AlZr3Ti2 (P4/mmm) by DFT (r2SCAN) (remark: doubtful) -> resistivity from phonons at 300 K (in the basal plane) 81.15 μΩ cm, resistivity from phonons at 300 K (along c) 136.5 μΩ cm, electron-phonon coupling constant λ 1.438, electrons' mean free path at 300 K 1.273 nm
RbKAuAs (P2_1/m) by DFT-PBEsol (remark: doubtful) -> hole mass (harmonic mean over directions) 1.488 m_e
ScAs3Te6 (R3m) by vdW-DF-cx -> hole mass (harmonic mean over directions) 0.377 m_e
Rb2AuI (Fm-3m) by WC (remark: doubtful: it includes the strain energy of another functional's geometry) -> formation energy -0.8 eV per atom
InAlP2 (P3m1), -0.75% uniaxial strain along [0001] by MS2 -> calculated smallest direct gap 2.077 eV; vs measured: Al0.5In0.5P (alloy, F-43m): smallest direct gap = 2.69 eV (film, 5 K)
B3As2Sb (I-4m2), +2.25% shear, axes [001] and [110] by PET-OMAD-S (machine-learned potential) -> mean lattice thermal conductivity at 300 K 205.8 W/(m K), lattice thermal conductivity across the c axis at 300 K 246.7 W/(m K), mean lattice thermal conductivity at 300 K with a single isotope of each element 230.6 W/(m K)
RbCaH3 (Pm-3m) by DFT (LDA) (remark: without LO-TO splitting) -> highest zone-center phonon 1213 cm⁻¹
Mg5TiAl2 (C222) by DFT (LDA) (remark: doubtful) -> volume 19 Å³ per atom
Sr2PdCuN (P4/mmm) by PET-MAD-S 1.6 (machine-learned potential) -> formation energy -0.5 eV per atom
Ag4TiSe4 (I-42m) by PET-OMAD-S+D3(BJ) (machine-learned potential) (remark: without LO-TO splitting) -> highest zone-center phonon 304 cm⁻¹
cubic perovskite CsMgCl3 (Pm-3m) by LDA (VWN) -> electron effective mass 0.35 electron masses
Rh4Bi4Se3S (R3) by DFT (r2SCAN) -> hole mass (harmonic mean over directions) 0.337 m_e, highest zone-centre vibration of the computed cell 289.9 cm⁻¹, energy of mixing from RhBiSe and RhBiS in the P213 structure 6.261 meV/atom